Simulation summary

Task: estimate the r²SCAN+D3(BJ) result for orthorhombic CuBiTeCl2 (Cmcm).
Answer: calculated E_gap 1.35 eV

In experiments on unstrained AlSb (zincblende, F-43m), the band gap is 1.6 eV (0 K).
Task: estimate the PBE0 result for wurtzite aluminum antimonide (under biaxial strain of +1.5% in the (0001) plane).
Answer: calculated E_gap 1.99 eV

Task: estimate the PBE result for tetragonal Nb4CN2 (I4/mmm) (under biaxial strain of +0.75% in the (001) plane).
Answer: calculated E_gap 0.00 eV

When unstrained TiO2 (rutile, P42/mnm) is measured, the band gap is 2.9 eV (indirect).
Q: What does LDA give for rutile TiO2 (P42/mnm) (+1.5% biaxial strain in the (100) plane)?
A: The calculated E_gap is 1.77 eV.

Q: What does PBEsol give for monoclinic AlScGa6N8 (C2/m)?
A: The calculated E_gap is 0.59 eV.

Experiment gives unstrained CuAlTe2 (I-42d) a band gap of 2.06 eV.
Q: What does HSE06 give for chalcopyrite copper aluminum ditelluride (uniaxial strain ∥ [110]: -2.4%)?
A: The calculated E_gap is 1.92 eV.

In the lab, MgZnO2 (alloy, P63mc) shows a band gap of 4.5 eV (film).
Task: estimate the HSE06@PBE result for trigonal MgZnO2 (P3m1).
Answer: calculated E_gap 3.46 eV

Task: estimate the LDA result for orthorhombic MnFePtNi (Pmmm) (under biaxial strain of +2.4% in the (001) plane).
Answer: calculated E_gap 0.00 eV

Task: estimate the PBEsol result for monoclinic KInP2S7 (C2).
Answer: calculated E_gap 2.08 eV

Task: estimate the PBE result for TiCoNiSi6 (P3m1) (+1% uniaxial strain along [11-20]).
Answer: calculated E_gap 0.00 eV

Task: estimate the HSE06 result for a 2D form of vanadium(III) oxybromide (VOBr) (constrained to the TiOBr lattice).
Answer: calculated E_gap 2.35 eV

Task: estimate the GW (G₀W₀@PBE) result for cubic zirconium nitride fluoride (ZrNF) (F-43m) (uniaxial strain ∥ [001]: +1%).
Answer: calculated E_gap 4.33 eV

As measured, unstrained Cu2ZnGeS4 (stannite, I-42m) has a band gap of 2.25 eV (300 K, direct).
Task: estimate the HSEsol result for stannite-type copper zinc germanium sulfide (constrained to the Cu2ZnSnS4 lattice).
Answer: calculated E_gap 1.31 eV

Task: estimate the LDA result for orthorhombic SnGe2O6 (C222).
Answer: calculated E_gap 2.31 eV

Measurements on unstrained WMoS4 (alloy, P63/mmc) find a band gap of 1.4 eV (photoluminescence at ambient conditions).
Task: estimate the GFN1-xTB (tight binding) result for hexagonal WMoS4 (P-6m2) (+3% biaxial strain in (0001), no Poisson relaxation) (remark: doubtful: it relaxed to a cell whose proportions differ from the given one's by over 8%).
Answer: calculated E_gap 0.38 eV

Q: What does PBEsol give for monoclinic GeSiO4 (P2_1) (ε = +1.5% along [100], all other strain components zero)?
A: The calculated E_gap is 4.40 eV.

Task: estimate the WC result for TaMoAs2Cl2 (P-6m2) (on the lattice of TaMoP2Cl2).
Answer: calculated E_gap 0.00 eV

Task: estimate the PBEsol result for tetragonal CsRbCu2Hf2N4 (I-42m) (under biaxial strain of +1.5% in the (001) plane) (remark: doubtful: the gap is so narrow that the bands may be crossed or inverted).
Answer: calculated E_gap 0.05 eV

Q: What does r²SCAN give for monoclinic CsAgH4SO5 (Cm)?
A: The calculated E_gap is 3.45 eV.

Task: estimate the HSE06 result for La3Ti2FeO9 (P4/mmm).
Answer: calculated E_gap 0.00 eV

Experiment gives unstrained AlN (P63mc) a band gap of 6.3 eV (direct).
Task: estimate the PBEsol+D3(BJ) result for wurtzite AlN (P63mc) (-1.6% biaxial strain in the (0001) plane).
Answer: calculated E_gap 4.54 eV

Q: What does HSE03 give for a 2D form of antimony(III) telluride (Sb2Te3) (+3% in-plane biaxial strain)?
A: The calculated E_gap is 0.65 eV.

Task: estimate the r²SCAN+rVV10 result for orthorhombic TlBiMo2O6 (Pmm2) (under biaxial strain of +3% in the (100) plane).
Answer: calculated E_gap 0.00 eV

Task: estimate the r²SCAN result for trigonal HfTiSi2C4 (P3m1).
Answer: calculated E_gap 1.26 eV